DFT results

AuAgKBr6 (P1, No. 1) | r²SCAN+rVV10 | volume 32 Å³ per atom
CaMnTiP3O12 (Cc, No. 9) | r²SCAN+U | volume 13 Å³ per atom
ordered LaGaBr0.5Cl0.5 (P3m1, No. 156) | r²SCAN+rVV10 | volume 28 Å³ per atom
Co4UB4 (P42/nmc, No. 137) | r²SCAN | volume 10 Å³ per atom [observed: volume = 10.16 Å³/atom (diffraction)]